First-principles data

FrGdMo2O8 [P-3m1] by r²SCAN+U -> magnetization 0.30 T
orthorhombic Pt₄Ni₄V₃ [Immm, orthorhombic] by DFT-r2SCAN -> magnetization 0.13 T, DOS spin polarization at EF -28 %
V2CoNi5 [Pbam] by DFT-r2SCAN -> magnetization 0.16 T, DOS spin polarization at EF 94 %
monoclinic Cu₃GeCl₂F₆ [C2/m, monoclinic] by DFT-r2SCAN -> magnetization 0.069 T, DOS spin polarization at EF -100 %
quaternary Heusler GaCoFeCr by DFT-r2SCAN -> magnetization 0.48 T, DOS spin polarization at EF 71 %; vs experiment: saturation moment per atom 0.5175 μB (cubic quaternary Heusler, LiMgPdSn type, 8 K, magnetisation isotherm)
rhombohedral Mn₃SbP₆O₂₄ [R3, rhombohedral] by r²SCAN+U -> magnetization 0.056 T, DOS spin polarization at EF 94 %
cubic Cr₂MnTe₄ [Fd-3m, cubic] by r²SCAN+rVV10 -> magnetization 0.68 T, DOS spin polarization at EF 100 %
orthorhombic Co₆MnTi₅ [Cmmm, orthorhombic] by DFT-r2SCAN -> magnetization 0.64 T, DOS spin polarization at EF 68 %
tetragonal CrCdCs₂Br₆ [I4/mmm, tetragonal] by r²SCAN+U+rVV10 -> magnetization 0.15 T
hexagonal SnCoPu [P-62m, hexagonal] by DFT-r2SCAN -> magnetization 0.86 T, DOS spin polarization at EF 71 %
La6In2Ga [P-62m] by DFT-r2SCAN -> magnetization 0.12 T, DOS spin polarization at EF 81 %
orthorhombic AlSrBa₂Si₂ [Ibam, orthorhombic] by DFT-r2SCAN -> magnetization 0.057 T, DOS spin polarization at EF 82 %
cubic TiInBa₂O₆ [Fm-3m, cubic] by DFT-r2SCAN -> magnetization 0.083 T, DOS spin polarization at EF -100 %
rhombohedral ZrAm₆O₁₂ [R-3, rhombohedral] by DFT-r2SCAN -> magnetization 1.43 T, DOS spin polarization at EF 100 %
tetragonal Ga₂Co₅Fe [I4/mmm, tetragonal] by DFT-r2SCAN -> magnetization 1.37 T, DOS spin polarization at EF -17 %
Y4ZnSn3 [Pmm2] by DFT-r2SCAN -> magnetization 0.023 T, DOS spin polarization at EF -2 %
monoclinic U₂LaLi₃Se₆ [C2/m, monoclinic] by DFT-r2SCAN -> magnetization 0.23 T
monoclinic Ga₃CuZr₃ [C2/m, monoclinic] by DFT-r2SCAN -> magnetization 0.044 T, DOS spin polarization at EF -8 %
CrFeNi [I4mm] by DFT-r2SCAN -> magnetization 0.006 T, DOS spin polarization at EF 88 %
VNi6Pd [P4/mmm] by DFT-r2SCAN -> magnetization 0.15 T, DOS spin polarization at EF -58 %
trigonal MoNaRbF₆ [P-31c, trigonal] by r²SCAN+U -> magnetization 0.14 T
monoclinic C₈H₁₈N₂NiO₆ [P2₁, monoclinic] by r²SCAN+rVV10 -> magnetization 0.086 T
UAmS3 [Pnma] by DFT-r2SCAN -> magnetization 0.91 T, DOS spin polarization at EF 100 %
orthorhombic GaCu₂Sc₂ [Immm, orthorhombic] by DFT-r2SCAN -> magnetization 0.085 T, DOS spin polarization at EF 12 %